{"formula": "NaRbTe2Zn", "sg": "C2/m", "xc": "DFT-r2SCAN", "cell volume per atom [Å^3/atom]": 37.8}
{"formula": "LaP2Th", "sg": "R-3m", "xc": "DFT-PBEsol", "cell volume per atom [Å^3/atom]": 25.4}
{"formula": "BaNi2Sb2", "sg": "I4/mmm", "xc": "DFT-PBEsol", "cell volume per atom [Å^3/atom]": 21.9}
{"formula": "AcAuSb2", "sg": "P4/nmm", "xc": "r2SCAN+rVV10", "cell volume per atom [Å^3/atom]": 27.9}
{"formula": "HfTi2Ru3", "sg": "P4/mmm", "xc": "DFT-r2SCAN", "cell volume per atom [Å^3/atom]": 15.2}
{"formula": "PbO", "sg": "C2/c", "xc": "r2SCAN+rVV10", "cell volume per atom [Å^3/atom]": 19.0, "experimental value": "PbO (P4/nmm): volume 19.88 Å³/atom (300 K, diffraction)"}
{"formula": "PdPt2S6", "sg": "P3m1", "xc": "r2SCAN+rVV10", "cell volume per atom [Å^3/atom]": 19.0}
{"formula": "SrPbS2", "sg": "R-3m", "xc": "DFT-r2SCAN", "cell volume per atom [Å^3/atom]": 27.3}
{"formula": "BrClGe", "sg": "P3m1", "xc": "r2SCAN+D4", "cell volume per atom [Å^3/atom]": 27.9}
{"formula": "CoIn5Lu", "sg": "P4/mmm", "xc": "DFT-r2SCAN", "cell volume per atom [Å^3/atom]": 21.5}
{"formula": "AgK2O5V", "sg": "P21/m", "xc": "r2SCAN+rVV10", "cell volume per atom [Å^3/atom]": 17.4}
{"formula": "manganese germanium diarsenide", "sg": "I-42d", "xc": "DFT-r2SCAN", "cell volume per atom [Å^3/atom]": 23.4}
{"formula": "LiSnSb", "sg": "F-43m", "xc": "DFT-r2SCAN", "cell volume per atom [Å^3/atom]": 24.1}
{"formula": "Tl2Te3Br", "sg": "Cmcm", "xc": "r2SCAN+rVV10", "cell volume per atom [Å^3/atom]": 33.8}
{"formula": "Bi2TaO4(AsO4)", "sg": "I-4", "xc": "DFT-r2SCAN", "cell volume per atom [Å^3/atom]": 13.1}
{"formula": "GeHg6Se", "sg": "P3m1", "xc": "r2SCAN+rVV10", "cell volume per atom [Å^3/atom]": 26.5}
{"formula": "mercury(I) tungstate", "sg": "C2/c", "xc": "r2SCAN+D4", "cell volume per atom [Å^3/atom]": 16.1}
{"formula": "CuGaZr6", "sg": "Pm-3", "xc": "DFT-r2SCAN", "cell volume per atom [Å^3/atom]": 20.3}
{"formula": "AgNbS2", "sg": "P63mc", "xc": "r2SCAN+rVV10", "cell volume per atom [Å^3/atom]": 18.0}
{"formula": "lithium tetrafluoroberyllate", "sg": "Fddd", "xc": "r2SCAN+rVV10", "cell volume per atom [Å^3/atom]": 9.2, "experimental value": "Li2BeF4 (R-3): volume 10.82 Å³/atom (diffraction)"}
{"formula": "cesium diiodobromide", "sg": "Pnma", "xc": "r2SCAN+rVV10", "cell volume per atom [Å^3/atom]": 42.5}
{"formula": "Y4HgCl12", "sg": "C2/m", "xc": "r2SCAN+rVV10", "cell volume per atom [Å^3/atom]": 31.7}
{"formula": "Cl2GeY2", "sg": "R-3m", "xc": "r2SCAN+rVV10", "cell volume per atom [Å^3/atom]": 26.3}
{"formula": "AgAuBe2", "sg": "P21", "xc": "DFT-r2SCAN", "cell volume per atom [Å^3/atom]": 12.9}
{"formula": "Cu7Si3", "sg": "Im-3m", "xc": "DFT-r2SCAN", "cell volume per atom [Å^3/atom]": 13.3}
{"formula": "BeThO3", "sg": "P21/m", "xc": "r2SCAN+rVV10", "cell volume per atom [Å^3/atom]": 12.2}
{"formula": "Br6Cs2LiLu", "sg": "P-3m1", "xc": "DFT-PBEsol", "cell volume per atom [Å^3/atom]": 32.8}
{"formula": "AlCa2Rh", "sg": "R3m", "xc": "DFT-r2SCAN", "cell volume per atom [Å^3/atom]": 28.8}
{"formula": "Br2I2Pt", "sg": "Cmmm", "xc": "rev-vdW-DF2", "cell volume per atom [Å^3/atom]": 29.9}
{"formula": "PRb3Se4", "sg": "R3c", "xc": "DFT-r2SCAN", "cell volume per atom [Å^3/atom]": 34.6}
{"formula": "caesium hexafluoroarsenate", "sg": "R-3", "xc": "DFT-r2SCAN", "cell volume per atom [Å^3/atom]": 17.0}
{"formula": "AgAlSnSe4", "sg": "I-4", "xc": "DFT-r2SCAN", "cell volume per atom [Å^3/atom]": 27.3}